Simulation summary

When RbLiSO (P3m1) is calculated with PBE+SOC, the computed E_gap is 0.8 eV.
We ran DFT-r2SCAN on B6P5As (Cm) and found that its computed E_gap is 1.3 eV.
When In2Al2P3Sb (Cmm2) (on the lattice of In2Ga2P3Sb) is calculated with DFT-PBE, the computed E_gap is 0.4 eV.
We ran r2SCAN+rVV10 on BaSrZr2O6 (P4/mmm) and found that its computed E_gap is 3.9 eV.
We ran DFT-PBEsol on BeZn3Se4 (P3m1) and found that its computed E_gap is 1.7 eV.
When Ge6STe5 (P1) (+1.5% biaxial strain in the (001) plane, other dimensions held) is calculated with DFT-PBEsol, the computed E_gap is 0.4 eV.
We ran SCAN on ordered Ge0.5Si0.5O2 (C222_1) (+1% biaxial strain in the (001) plane) and found that its computed E_gap is 5.0 eV.
When BaMnIrAs2 (I-4m2) is calculated with DFT-PBE, the computed E_gap is 0.0 eV.
When LaIn6 (P4/nbm) is calculated with DFT-PBE, the computed E_gap is 0.0 eV.
When Al5Sb3As2 (I-4m2) is calculated with DFT-PBE, the computed E_gap is 0.8 eV.
When CuInW2O8 (P2) (-2% uniaxial strain along [001]) is calculated with DFT-PBEsol, the computed E_gap is 0.7 eV.
We ran DFT-HSE06 on LaGaIn2O6 (R3) and found that its computed E_gap is 3.3 eV.
We ran HSE06@PBE on BaCaHf2O6 (Fm-3m) and found that its computed E_gap is 5.4 eV.
When ordered PbGe0.25Sn0.75 (Cm) is calculated with DFT-r2SCAN, the computed E_gap is 0.0 eV.
We ran DFT-PBEsol on Fe (P4_132) and found that its computed E_gap is 0.0 eV. In experiments on Fe (phase not stated), the band gap is 0 eV (a metal, no gap).
We ran HSE06@PBE on Li2Sn2O5 (Ccc2) (+0.5% uniaxial strain along [010]) and found that its computed E_gap is 3.6 eV.
When cinnabar-type HgSe is calculated with r2SCAN+D4, the computed E_gap is 0.9 eV. In experiments on HgSe (F-43m), the band gap is 0.0 eV (zero-gap material).
We ran DFT-PBE on TaNbAsP (Imm2) (-3.6% biaxial strain in the (010) plane, other dimensions held) and found that its computed E_gap is 0.0 eV.
When Al2BN3 (P3m1) (at 8 GPa) is calculated with HSE06@PBE, the computed E_gap is 5.8 eV.
We ran HSE06@PBE on K3ZnH5 (I4/mcm) (-1.5% biaxial strain in the (001) plane) and found that its computed E_gap is 4.8 eV.
We ran DFT-HSE06 on zinc-blende AlP (-1.6% biaxial strain in the (111) plane) and found that its computed E_gap is 2.2 eV. Experimentally, unstrained AlP (sphalerite, F-43m) has a band gap of 2.5 eV (298 K).
When Ga5AlP6 (C222) (+2.4% biaxial strain in the (001) plane) is calculated with HSE06@PBE, the computed E_gap is 1.9 eV.
When HfZrTi2O8 (P-4m2) is calculated with DFT-PBE, the computed E_gap is 2.4 eV.
We ran PBE+D3(BJ) on ordered W0.5Mo0.5Se2 (P-6m2) (-1.2% biaxial strain in the (0001) plane) and found that its computed E_gap is 0.8 eV. Experimentally, W0.5Mo0.5Se2 (monolayer, P63/mmc) has an optical gap of 1.57 eV (monolayer, 300 K, photoluminescence).
When MgGe3Zn2O6 (P3m1) is calculated with DFT-HSE06, the computed E_gap is 1.6 eV.
We ran DFT (LDA) on Ti5C2N3 (R-3m) (-1% biaxial strain in the (0001) plane) and found that its computed E_gap is 0.0 eV.
We ran SCAN on LaLuF6 (P2/m) and found that its computed E_gap is 7.5 eV.
We ran DFT-PBE on TlBPAs (R3m) and found that its computed E_gap is 0.0 eV.
We ran DFT-PBE on Ga5AlN6 (P3m1) (-3.6% biaxial strain in the (10-10) plane, other dimensions held) and found that its computed E_gap is 2.4 eV.
We ran PBE+D3(BJ) on Nb2WMoS8 (Cm) and found that its computed E_gap is 0.0 eV.
We ran DFT-r2SCAN on GaTiTaO6 (P4_2nm) (at 7.5 GPa) and found that its computed E_gap is 2.3 eV.
When HfGeZr2O8 (P1) is calculated with DFT-PBE, the computed E_gap is 4.0 eV.